Simulation summary

Ag1 Rb1 S1 (space group P4/nmm)
functional: revTPSS
mean atomic volume: 25 Å³/atom

Bi2 O4 Sr3 Te2 (space group R3̄m)
functional: rVV10
mean atomic volume: 22 Å³/atom

Al5 Pt1 Ru4 (space group P4/mmm)
functional: r²SCAN+rVV10
mean atomic volume: 13 Å³/atom

Al1 Cu1 W2 (space group Pmmm)
functional: BEEF-vdW
mean atomic volume: 15 Å³/atom

silicon monophosphide (SiP) (space group I4mm)
functional: mBEEF
mean atomic volume: 15 Å³/atom
measured: SiP (Cmc21): volume = 20.64 Å³/atom (293 K, diffraction)

Al1 Ga1 Sb2 (space group P4̄m2)
functional: r²SCAN+rVV10
mean atomic volume: 29 Å³/atom

barium indium oxide (Ba₂In₂O₅) (space group P4/mmm)
functional: SCAN+rVV10
mean atomic volume: 16 Å³/atom
measured: Ba2In2O5 (Ima2): volume = 16.97 Å³/atom (diffraction)

Al1 N2 Sc1 (space group P4̄m2), at 3 GPa
functional: SCAN
mean atomic volume: 12 Å³/atom

Hf1 N6 Ti1 Zr4 (space group P3m1)
functional: DFT-PBEsol
mean atomic volume: 11 Å³/atom

Au1 Na3 S2 (space group R3̄c)
functional: DFT-PBEsol
mean atomic volume: 23 Å³/atom
measured: volume = 23.31 Å³/atom (diffraction)

Cu1 Ru2 W1 (space group Cmcm)
functional: DFT-PBEsol
mean atomic volume: 13 Å³/atom

C4 Hf2 Mo1 Ta1 (space group I4/mmm)
functional: DFT-PBEsol
mean atomic volume: 11 Å³/atom

wurtzite zinc(II) sulfide (space group P6₃mc)
functional: PET-OMAD-S (machine-learned potential)
mean atomic volume: 19 Å³/atom
measured: volume = 19.81 Å³/atom (diffraction)

Mn1 V8 W3 (space group P4̄m2)
functional: SevenNet-0 (machine-learned potential)
mean atomic volume: 14 Å³/atom

ilmenite-type zinc metagermanate (space group R3̄), -1.2% biaxial strain in the (0001) plane
functional: rigid-ion Morse (force field)
mean atomic volume: 10 Å³/atom

Ba1 Sc2 Te4 (space group Cccm)
functional: DFT-r2SCAN
mean atomic volume: 40 Å³/atom

Co3 Ge4 Ir1 La4 (space group I4̄2m)
functional: PET-OMat-S (machine-learned potential)
mean atomic volume: 21 Å³/atom

K2ThCu2S4 (space group C2/m), at 6 GPa
functional: DFT-HSE06
mean atomic volume: 21 Å³/atom

CaZrGe2O7 (space group C2)
functional: rigid-ion Morse (force field)
mean atomic volume: 14 Å³/atom

Co1 Ge4 Pd1 (space group R3̄m), -3% biaxial strain in the (0001) plane
functional: DFT-HSE06
mean atomic volume: 16 Å³/atom

La3CuN (space group P4/mmm)
functional: DFT-r2SCAN
mean atomic volume: 24 Å³/atom

Sc1 W4 Zr1 (space group F4̄3m), -0.75% biaxial strain in the (111) plane
functional: PET-OMAD-S (machine-learned potential)
mean atomic volume: 18 Å³/atom

Ga4AlPAs4 (space group R3m), -0.75% biaxial strain in the (0001) plane
functional: DFT-PBEsol
mean atomic volume: 22 Å³/atom

pseudocubic Si3P4 (space group P-43m), -1.5% biaxial strain in the (110) plane
functional: MACE-MPA-0+D3(BJ) (machine-learned potential)
mean atomic volume: 18 Å³/atom

Ag1 In1 Sc1 (space group Amm2)
functional: DFT-PBEsol
mean atomic volume: 20 Å³/atom

Hg1 Mg1 Se2 (space group P4/mmm)
functional: DFT-PBEsol
mean atomic volume: 22 Å³/atom

boron nitride (BN) (space group P6̄m2), -1.5% uniaxial strain along [1-100]
functional: GFN1-xTB (tight binding)
mean atomic volume: 9 Å³/atom
measured: unstrained BN (F-43m): volume = 5.91 Å³/atom (diffraction)

HfSnSe4 (space group P-1)
functional: r²SCAN+D3(BJ)
mean atomic volume: 26 Å³/atom

lithium zinc arsenide (LiZnAs) (space group P6₃/mmc)
functional: DFT-r2SCAN
mean atomic volume: 18 Å³/atom

Au1 Co1 Sn4 (space group P4/mmm)
functional: DFT-PBEsol
mean atomic volume: 22 Å³/atom

Hg4 S1 Se1 Te2 (space group I4̄2m)
functional: vdW-DF3-opt1
mean atomic volume: 31 Å³/atom

As1 P2 Sb1 Si2 Zn2 (space group P1)
functional: DFT-PBEsol
mean atomic volume: 21 Å³/atom